PBEsol predicts that trigonal BaSi2 (P-3m1) (remark: without LO-TO splitting) has a top optical phonon of 416 cm⁻¹. Experiment gives BaSi2 (orthorhombic, Pnma) a highest zone-centre phonon of 486 cm⁻¹ (film, Raman microscopy).

PET-MAD-S 1.6 (machine-learned potential) predicts that In4As3P (Cm) (remark: without LO-TO splitting) has a top optical phonon of 297 cm⁻¹.

PBEsol predicts that RbPt2Se3 (R-3m) (remark: without LO-TO splitting) has a top optical phonon of 230 cm⁻¹.

HSE06+D3(BJ) predicts that 3R-NbSe2 (remark: without LO-TO splitting) has a top optical phonon of 305 cm⁻¹.

PBEsol predicts that ReB2 (R-3m) (-0.8% biaxial strain in the (10-10) plane) (remark: without LO-TO splitting) has a top optical phonon of 901 cm⁻¹.

PBEsol predicts that Cs3RbAs4H4 (P1) (at 2 GPa) (remark: without LO-TO splitting) has a top optical phonon of 1931 cm⁻¹.

r²SCAN gives ordered Cd0.2Zn0.8S0.4Te0.6 (R3m) (remark: without LO-TO splitting) a top optical phonon of 322 cm⁻¹.

MACE-MPA-0 (machine-learned potential) gives LaCuTe2 (Pmma) (remark: without LO-TO splitting) a top optical phonon of 246 cm⁻¹.

PBEsol gives Nb3Mo2Ru (P4/mmm) (remark: without LO-TO splitting) a top optical phonon of 257 cm⁻¹.

r²SCAN predicts that ordered In0.5Al0.5As0.25Sb0.75 (R3m) (remark: without LO-TO splitting) has a top optical phonon of 351 cm⁻¹.

PBEsol predicts that Mn4Fe3Ni (P4/mmm) (remark: without LO-TO splitting) has a top optical phonon of 287 cm⁻¹.

non-SCC DFTB (tight binding) predicts that alpha-quartz SiO2 (shear strain of +2.25% between the [1-100] and [0001] directions) (remark: without LO-TO splitting) has a top optical phonon of 1188 cm⁻¹. When unstrained SiO2 (P3221) is measured, the highest zone-centre phonon is 1157 cm⁻¹ (1.5 K, infrared reflectivity fit).

PET-OMAD-S (machine-learned potential) predicts that HgPb3Se3Te (R3m) (4 GPa) (remark: without LO-TO splitting) has a top optical phonon of 156 cm⁻¹.

r²SCAN+D3(BJ)-ATM predicts that CsK4CuO2Se (P4/mmm) (+1.5% uniaxial strain along [001]) (remark: without LO-TO splitting) has a top optical phonon of 631 cm⁻¹.

r²SCAN predicts that CuAu-ordered Ga0.5Al0.5N (P-4m2) (remark: without LO-TO splitting) has a top optical phonon of 709 cm⁻¹.

r²SCAN predicts that ScSbO4 (Cmmm) (in the ScBiO4 lattice) (remark: without LO-TO splitting) has a top optical phonon of 682 cm⁻¹.